{"formula": "Mn-Ni compound MnNi5", "sg": "Cmmm", "case": "+3.38% shear strain between [100] and [010]", "xc": "GGA-PBEsol", "remark": "without LO-TO splitting", "highest phonon wavenumber at q = 0 (without LO–TO splitting) [1/cm]": 293}
{"formula": "orthorhombic-I ZrO2", "sg": "Pbca", "experimental value": "ZrO2 (monoclinic, P21/c): highest zone-centre phonon = 753 cm⁻¹ (powder, Raman spectroscopy)", "xc": "GGA-PBEsol", "remark": "without LO-TO splitting", "highest phonon wavenumber at q = 0 (without LO–TO splitting) [1/cm]": 773}
{"formula": "Zn-Cu compound Zn5Cu4", "sg": "I4/mmm", "case": "at 12 GPa", "xc": "r²SCAN", "remark": "without LO-TO splitting", "highest phonon wavenumber at q = 0 (without LO–TO splitting) [1/cm]": 237}
{"formula": "Zr2PdNiZn2In2", "sg": "P-4m2", "xc": "MACE-MPA-0 (machine-learned potential)", "remark": "without LO-TO splitting", "highest phonon wavenumber at q = 0 (without LO–TO splitting) [1/cm]": 213}